Simulation summary

the Hubbard-I limit (on PBEsol, with multiplets scaled to measurement) run on LiNdPb6 in Fm-3m finished: f ion's valence in the Hubbard-I limit = 3, energy to bring an electron from the filled bands into the f shell, in the Hubbard-I limit = 1.5 eV
the Hubbard-I limit (on PBEsol, with multiplets scaled to measurement) run on europium orthosilicate (Eu₂SiO₄) in C2/m, #12 finished: f ion's valence in the Hubbard-I limit = 2